First-principles data

crystal & space group & case & theory & remark & result & experimental value \\
\hline
SbTaS$_4$ & Cm & at 3 GPa & PBE+D3(BJ) & - & N(E) within ~0.2 eV of E$_F$ 0.251 states/eV per atom & - \\
Cs2NaCoF6 & Fm-3m & - & GGA-PBEsol & - & spin polarization near the Fermi level -100 %; maximum local spin moment 3.085 μ_B & - \\
delafossite LuAgO2 & R-3m & - & r²SCAN & - & mean atomic volume 15.7 Å³/atom & - \\
TlGaBi$_2$ & P4/mmm & +2% biaxial strain in the (001) plane & r²SCAN & doubtful & N(E) within ~0.2 eV of E$_F$ 0.406 states/eV per atom; mean Fermi speed 6.506 10⁵ m/s & - \\
ScGaGeSiO7 & P1 & - & r2SCAN+D3(BJ)-ATM & - & average high-frequency dielectric constant 3.446; long-wavelength refractive index n$_∞$ averaged over polarisation directions 1.856 & - \\
Co2Ni5Al7 & P2/m & +1.2% biaxial strain in the (010) plane & LDA & - & first-shell Al bond distance (max.) 2.913 Å; out-of-plane strain normal to (010) -1.299 % & - \\
PbSiGe$_2$ & P-4m2 & - & GGA-PBE & - & N(E) within ~0.2 eV of E$_F$ 0.100 states/eV per atom; Hill-averaged shear modulus G$_H$ 29.83 GPa; VRH-averaged elastic modulus E 74.52 GPa; single-crystal elastic constant C11 92.85 GPa; single-crystal elastic constant C12 23.37 GPa; single-crystal elastic constant C13 33.63 GPa & - \\
silicon(IV) oxide & I4/mmm & -3% uniaxial strain along [100] & Vashishta (force field) & - & E(ε) − E(0) 2.122 meV/atom; uniaxial stress (+ tensile, − compressive) -1.020 GPa & - \\
SnCd$_2$S$_3$ & I4/mmm & - & PET-OMAD-S (machine-learned potential) & - & heat of formation -0.51 eV/atom & - \\
simple cubic elemental bismuth & - & - & PET-OMat-S (machine-learned potential) & - & Hill-averaged shear modulus G$_H$ 18.04 GPa; VRH-averaged elastic modulus E 47.67 GPa; single-crystal elastic constant C11 96.78 GPa; single-crystal elastic constant C12 18.22 GPa; single-crystal elastic constant C44 10.07 GPa; Poisson's ratio (Hill) 0.321 & Bi (R-3m): shear modulus 12 GPa, Young's modulus 32 GPa (in tension), Poisson's ratio 0.33 (isotropic) \\
hexagonal cadmium(II) selenide & - & +1.5% uniaxial strain along [0001] & LAK & - & E(ε) − E(0) 1.350 meV/atom; uniaxial stress (+ tensile, − compressive) 1.034 GPa & - \\
NaAgCl2 & P-3m1 & -0.75% biaxial strain in the (0001) plane & GGA-PBEsol & - & mean atomic volume 20.9 Å³/atom & - \\
3R-molybdenum(IV) sulfide & R3m & - & PET-OMAD-S+D3(BJ) (machine-learned potential) & - & mean atomic volume 16.2 Å³/atom & volume 17.68 Å³/atom (diffraction) \\
Pd$_2$MnNiO$_4$ & P2/m & - & r²SCAN & - & N(E) within ~0.2 eV of E$_F$ 0.264 states/eV per atom; spin polarization near the Fermi level 23.77 %; maximum local spin moment 3.012 μ_B & - \\
TiV$_3$O$_6$ & R3m & - & GGA-PBE & - & mean atomic volume 19.9 Å³/atom & - \\
rock-salt scandium monosulphide & - & +2% biaxial strain in the (001) plane & r²SCAN & without LO-TO splitting & top zone-centre optical mode 330 cm-1 & - \\
carborundum & P3m1 & -1.5% biaxial strain in the (0001) plane & GGA-PBE & - & static dielectric constant κ 10.3 & unstrained SiC (phase not stated, 6-layer polytype): static permittivity 9.7 (given for both 3C and 6H polytypes) \\
lithium orthoantimonate & Pmn2$_1$ & at 3 GPa & HSE & - & calculated energy band gap 4.46 eV & - \\
PbSn & R-3m & - & PW91 & doubtful: it includes the strain energy of another functional's geometry & heat of formation 0.05 eV/atom & - \\
PtPdGe & I-4m2 & - & PET-OMat-S (machine-learned potential) & - & lowest zone-centre optic mode frequency (negative when imaginary) 113.6 cm-1 & - \\
lead zirconium oxide & Pm-3m & on the lattice of PbTiO3 & GGA-PBEsol & - & mean nearest-neighbour distance 2.124 Å; ⟨d$_{NN}$⟩ (Zr site, 6-fold coordination) 1.962 Å & - \\
zirconium(IV) telluride & - & two-dimensional crystal, +1% uniaxial strain along a shortest lattice vector & LDA & - & workfunction 5.11 eV & - \\
FeNiB$_2$ & I-4m2 & -1.5% biaxial strain in the (110) plane & GGA-PBEsol & - & out-of-plane strain normal to (110) 1.125 % & - \\
SnSi4Ge5 & I-4m2 & - & PET-OMat-S (machine-learned potential) & - & heat of formation 0.06 eV/atom & - \\